CdHg₄SeTe₄ (#160), (11-20) biaxial strain, ε = +1.5% by Stillinger-Weber (force field) => mean atomic volume 33.1 Å³ per atom
CsRbLi₂Te₂ (#99) by PET-OMAD-S (machine-learned potential) => mean atomic volume 32.7 Å³ per atom
Pt3Al (Pm-3m), +0.8% biaxial strain in the (110) plane by MEAM (force field) => mean atomic volume 14.6 Å³ per atom
wurtzite cadmium oxide by SCAN+rVV10 => mean atomic volume 16.2 Å³ per atom; vs measured: CdO (Fm-3m): volume 12.94 Å³/atom (diffraction)
CaZrN₂ (#129) by r2SCAN => mean atomic volume 16.1 Å³ per atom
Ti₃NiN (#63) by optPBE-vdW => mean atomic volume 12.9 Å³ per atom
zinc selenate (ZnSeO₄) (#88) by LDA => mean atomic volume 11.4 Å³ per atom
ReFeCo (P3m1) by HSE06 (remark: doubtful) => mean atomic volume 13.3 Å³ per atom
Sn₂PtS₃Se₃ (#8), external pressure of 3 GPa by rVV10 => mean atomic volume 22.1 Å³ per atom
Lu₂TaNbSe₈ (#3) by BEEF-vdW => mean atomic volume 25.2 Å³ per atom
BaCdAg₂Zn (#22) by r2SCAN => mean atomic volume 25.1 Å³ per atom
YTlSSe (#187), uniaxial [0001] strain of -1.2% by PET-MAD-S 1.6 (machine-learned potential) => mean atomic volume 27.5 Å³ per atom
KGaSe2 (C2/c), +2.4% biaxial strain in the (001) plane by PET-OMAD-S (machine-learned potential) => mean atomic volume 30.2 Å³ per atom
ordered InTe₀.₅S₀.₅ (#31) by PBEsol => mean atomic volume 27.4 Å³ per atom
V₃In (#223) by HSE06 => mean atomic volume 15.1 Å³ per atom
MgPtRhIn (#216) by HSE06 => mean atomic volume 16.0 Å³ per atom
ordered AlAs₀.₂₅Sb₀.₇₅ (#115), uniaxial [100] strain of +1% by PET-MAD-S 1.6 (machine-learned potential) => mean atomic volume 27.9 Å³ per atom
Fe2CoNi5 (P2/m) by r2SCAN => mean atomic volume 10.9 Å³ per atom
KNaBaSn (F-43m) by PBEsol => mean atomic volume 34.4 Å³ per atom
AgAl (#129) by r2SCAN => mean atomic volume 16.5 Å³ per atom; vs measured: AgAl (R-3m): volume 17.18 Å³/atom (diffraction)
Ca2YLuCo4Ge4 (C2/m) by r2SCAN => mean atomic volume 18.4 Å³ per atom
HfNbVN₃ (#149) by optB86b-vdW => mean atomic volume 10.7 Å³ per atom
Au₂SiSb (#166) by HSE06 => mean atomic volume 20.1 Å³ per atom
L10 IrMn (#123) by SevenNet-l3i5 (machine-learned potential) => mean atomic volume 13.0 Å³ per atom; vs measured: volume 13.53 Å³/atom (diffraction)
In₂Ga₃PAs₄ (#160) by optB88-vdW => mean atomic volume 25.4 Å³ per atom
La7In (Fm-3m), +1.5% uniaxial strain along [110] by AM05 => mean atomic volume 33.0 Å³ per atom
Ag₂GeS₃ (#9) by PET-OMAD-S (machine-learned potential) => mean atomic volume 21.5 Å³ per atom; vs measured: Ag2GeS3 (Cmc21): volume 22.06 Å³/atom (diffraction)
MgCd₂Zn₅O₈ (#156) by PET-OMat-S+D3(BJ) (machine-learned potential) => mean atomic volume 13.1 Å³ per atom
rock-salt CaO (Fm-3m), -1.5% uniaxial strain along [110] by PBEsol => mean atomic volume 13.4 Å³ per atom; vs measured: unstrained CaO (Fm-3m): volume 13.95 Å³/atom (298 K, diffraction)
Ta₂W₅ (#139) by PBEsol => mean atomic volume 16.2 Å³ per atom
BaNi₂P₂ (#139), (001) biaxial strain, ε = +3.6% by r2SCAN => mean atomic volume 19.0 Å³ per atom
Pb₂Fe₂OS₂F₂ (#139), external pressure of 4 GPa by HSE06 => mean atomic volume 16.0 Å³ per atom